Computed values

Crystal & Symmetry & Case & expt. & Method & Result \\
\hline
PbTiO$_{2}$S & Pmm2 & at 3 GPa & - & PBEsol & change in cell volume -4.919 % \\
wurtzite indium monoantimonide & - & +1.6% biaxial strain in the (0001) plane & - & PBE & strain perpendicular to the (0001) plane -0.760 % \\
Cd$_{3}$S$_{2}$Se & P3m1 & at 3 GPa & - & Stillinger-Weber (force field) & bulk elastic modulus 67 GPa \\
IrRuGe$_{2}$ & Pmc2$_{1}$ & - & - & LDA & calculated E$_{gap}$ 0.00 eV \\
PbSnO2Se & I4mm & at 9 GPa & - & PBEsol & electronic DOS in a window of about ±0.2 eV centered on the Fermi energy 0.296 states/eV per atom \\
awaruite (Ni$_{3}$Fe) & - & - & ordered moment = 2.97 μB (for Fe, neutron diffraction) & r²SCAN+rVV10 & electronic DOS in a window of about ±0.2 eV centered on the Fermi energy 0.585 states/eV per atom; average electron speed at the Fermi level 3.960 10⁵ m/s; spin polarization near the Fermi level -58.28 %; largest local magnetic moment (spin contribution) 3.137 Bohr magnetons \\
Ir4NiSi10 & I4/m & - & - & MACE-MPA-0 (machine-learned potential) & lowest q = 0 optical phonon frequency ν$_{opt}$ (minus sign if imaginary) 83.01 1/cm \\
ZnMnAs & P4/nmm & - & - & BLYP & net spin moment 0.00 μB/atom \\
KNbSe$_{3}$ & R3m & - & - & MS2 & calculated E$_{gap}$ 0.25 eV \\
Mg3Zn3S4Se2 & Cm & - & - & SevenNet-l3i5 (machine-learned potential) & formation energy from the elements -0.91 eV per atom \\
ordered In$_{0.5}$Ga$_{0.5}$Sb & P3m1 & - & - & PBE & lowest q = 0 optical phonon frequency ν$_{opt}$ (minus sign if imaginary) 32.81 1/cm \\
zinc-blende gallium bismide & - & +1.6% uniaxial strain along [001] & - & r2SCAN & mean atomic volume 32.2 Å^3/atom \\